DFT results

Q: What does TPSSh give for Be₂Zn₂TeS₃ (space group Cm)?
A: The calculated E_gap is 2.83 eV.

Q: What does PBEsol+DMFT give for CaPdF₆ (calcium palladium fluoride) (space group Fm3̄m) (+2% biaxial strain parallel to (111))?
A: The largest long-lived d-shell local moment in the paramagnetic state is 0.010 Bohr magnetons and the largest instantaneous d-electron local moment is 0.990 Bohr magnetons.

Task: estimate the DFT (PBEsol) result for MgZn₅S₄Se₂ (space group P3m1).
Answer: lowest optical-branch frequency at the BZ center (negative for an imaginary mode) 33.99 cm⁻¹, ⟨ε_∞⟩ 6.096, orientationally averaged refractive index in the long-wavelength limit 2.469 and n_e − n_o -0.008

Q: What does TASK give for SOCl₂ (space group P2₁/m) (at 4 gigapascals)?
A: The calculated lowest direct bandgap is 4.122 eV.

Task: estimate the OFR2 result for MoSi2-type Zr₂Pd (space group I4/mmm) (+3% shear, axes [110] and [001]).
Answer: DOS within ~0.2 eV of E_F 0.666 states/eV per atom, average Fermi velocity 4.322 10⁵ m/s, energy difference ΔE with respect to the unstrained lattice 3.580 meV per atom and tangential stress 1.957 GPa

Q: What does EV93 give for MgPbSnS₃ (magnesium lead tin sulfide) (space group P3m1)?
A: The m_h* (harmonic average over directions) is 0.265 mₑ.

Task: estimate the r2SCAN meta-GGA result for V2O (space group P-3m1).
Answer: cell parameter a 2.675 angstrom, c-axis lattice parameter 5.030 angstrom, calculated density 6.280 g/cm3 and mean nearest-neighbour (NN) spacing 2.072 angstrom

Task: estimate the LAK result for In2Al2As3Sb (space group R3m) (+2% uniaxial strain along [1-100]).
Answer: calculated lowest direct bandgap 0.150 eV

Task: estimate the PBEsol+U result for MgTa₂O₆ (magnesium tantalum oxide) (space group C2/m) (remark: doubtful).
Answer: m_e* 1.46 mₑ

Q: What does HSE06+D3(BJ) give for SnSi₃S₄Te₄ (space group P1)?
A: The volume is 28.0 A^3/atom.

Task: estimate the HSE06 hybrid DFT result for Ga₃AlN₄ (gallium aluminum nitride) (space group R3m) (ε_[112̄0] = -1.6%, uniaxial).
Answer: average transverse strain 0.387 %

Q: What does DFT-LDA give for NbSi₂ (niobium silicide) (space group Cmcm)?
A: The volume is 14.6 A^3/atom.
Experiment gives NbSi2 (P6222) a volume of 14.60 Å³/atom (diffraction).

Q: What does PET-OMAD-S (machine-learned potential) give for the Pt-Ir compound PtIr₂ (space group P3̄m1)?
A: The volume is 14.4 A^3/atom.

Task: estimate the DFT-LDA result for KNa₄F₅ (potassium sodium fluoride) (space group R3̄m).
Answer: m_e* 0.54 mₑ

Task: estimate the HISS result for YNiHgGe₂ (yttrium nickel mercury germanide) (space group I4̄m2) (+0.75% biaxial strain parallel to (001)) (remark: without LO-TO splitting).
Answer: highest-frequency Γ mode without LO–TO splitting 290 cm⁻¹

Q: What does HSE06 hybrid DFT give for Al₂Ga₂AsSb₃ (space group Pmm2)?
A: The calculated E_gap is 0.90 eV.